{"compound": "ordered W0.5Mo0.5S2", "space_group": "Pmma, orthorhombic", "system": "pressurized to 4 GPa", "method": "GFN1-xTB (tight binding)", "volume [Å3/atom]": 16.3}
{"compound": "GaInPSb", "space_group": "P3m1, trigonal", "system": "(0001) plane strained biaxially by -1.6%", "method": "PET-OMAD-S (machine-learned potential)", "volume [Å3/atom]": 26.3}
{"compound": "K2TaNbO6", "space_group": "Pm", "method": "DFT-PBEsol", "min. O–1NN distance [Å]": 1.886, "maximum first-shell O–neighbour separation r_max [Å]": 2.120}
{"compound": "L12 Cu3Ag", "space_group": "Pm-3m", "system": "+2% biaxial strain in the (001) plane, other dimensions held", "method": "AM05", "remark": "without LO-TO splitting", "ω_max(Γ) [cm⁻¹]": 233}
{"compound": "HfTi4V2N7", "space_group": "R3m", "method": "PET-OMat-S (machine-learned potential)", "c44 [GPa]": 174.6}
{"compound": "ordered In0.375Ga0.625N", "space_group": "P3m1, trigonal", "method": "DFT (r2SCAN)", "unit-cell parameter a [Å]": 3.317, "lattice parameter c [Å]": 21.77, "theoretical density [g/cm^3]": 6.443, "average distance from each atom to its closest neighbor [Å]": 1.988}
{"compound": "PtSnS4", "space_group": "P-3m1, trigonal", "system": "(0001) plane strained biaxially by +0.75%", "method": "PET-OMAD-S+D3(BJ) (machine-learned potential)", "remark": "doubtful: it relaxed to a cell whose proportions differ from the given one's by over 8%", "volume [Å3/atom]": 18.3}
{"compound": "SnZnO3", "space_group": "R3c, rhombohedral", "system": "(0001) plane strained biaxially by -1.2%", "method": "rigid-ion Morse (force field)", "volume [Å3/atom]": 10.9}
{"compound": "AlB2-type CaGa2", "space_group": "P6/mmm", "method": "PET-OMAD-S (machine-learned potential)", "remark": "doubtful: it relaxed to a cell whose proportions differ from the given one's by over 8%", "ΔH_f [eV atom⁻¹]": -0.51, "measured": "CaGa2 (P63/mmc): formation enthalpy -116 kJ/mol (give or take 0.05, at 298 K, by liquid-gallium solution calorimetry)"}
{"compound": "ZnSnO2", "space_group": "P4mm, tetragonal", "system": "pressurized to 1.5 GPa", "method": "DFT (LDA)", "calculated electronic band gap [eV]": 0.97}
{"compound": "2H-Si", "method": "DFT-PBEsol", "min. optical phonon freq. at Γ (imag. as negative) [cm⁻¹]": 93.47}
{"compound": "RuScLa2O6", "space_group": "Fm-3m, cubic", "method": "DFT-PBEsol", "ΔH_f [eV atom⁻¹]": -2.83}
{"compound": "W3ZrS6Se2", "space_group": "Imm2", "method": "rev-vdW-DF2", "ΔH_f [eV atom⁻¹]": -0.97}
{"compound": "NiCo4Hf5", "space_group": "P4/mmm, tetragonal", "system": "(001) plane strained biaxially by +1%", "method": "PET-OMat-S (machine-learned potential)", "volume [Å3/atom]": 15.9}
{"compound": "HfGeSi2O8", "space_group": "C2, monoclinic", "method": "SevenNet-l3i5+D3(BJ) (machine-learned potential)", "bulk modulus B_0 [GPa]": 11}
{"compound": "tetragonal BiOCl", "system": "pressurized to 2 GPa", "method": "PBE+D3(BJ)", "volume strain ε_V [%]": -3.296}
{"compound": "ZnPbSSe", "space_group": "R3m, rhombohedral", "method": "DFT-PBEsol", "volume [Å3/atom]": 27.0}
{"compound": "rutile TiO2", "system": "ε_[001] = +1%, uniaxial", "method": "DFT-PBE", "volume [Å3/atom]": 10.7, "measured": "unstrained TiO2 (P42/mnm): volume 10.41 Å³/atom (diffraction)"}
{"compound": "HgCd2MgTe4", "space_group": "Cm, monoclinic", "system": "ε_[001] = -1.2%, uniaxial", "method": "PBE+D3(BJ)", "conduction-band effective mass [m₀]": 0.07}
{"compound": "NiCoHfSi2", "space_group": "I-4m2, tetragonal", "method": "SevenNet-0 (machine-learned potential)", "Voigt–Reuss–Hill shear modulus [GPa]": 44.12, "Hill Young's modulus E_H [GPa]": 122.0, "c11 [GPa]": 206.4, "c12 [GPa]": 147.9, "c13 [GPa]": 151.3, "c33 [GPa]": 263.7}
{"compound": "CsRbH2", "space_group": "R-3m", "method": "RPBE", "calculated electronic band gap [eV]": 2.83}
{"compound": "NiCoSi4", "space_group": "R-3m, rhombohedral", "system": "(10-10) plane strained biaxially by +1%", "method": "DFT (LDA)", "DOS within ~0.4 eV of E_F [states/eV per atom]": 0.217}
{"compound": "Fe2NF2Cl", "space_group": "Pmmm, orthorhombic", "system": "cell parameters taken from Ti2NF2Cl", "method": "DFT-PBEsol", "average distance from each atom to its closest neighbor [Å]": 2.060, "Fe-site bond length averaged over the 4 nearest neighbours [Å]": 1.947}
{"compound": "RhCo", "space_group": "P-6m2", "method": "PW91", "DOS within ~0.4 eV of E_F [states/eV per atom]": 1.266, "spin polarisation near the Fermi level [%]": -15.64, "largest on-site spin moment [μ_B]": 1.777}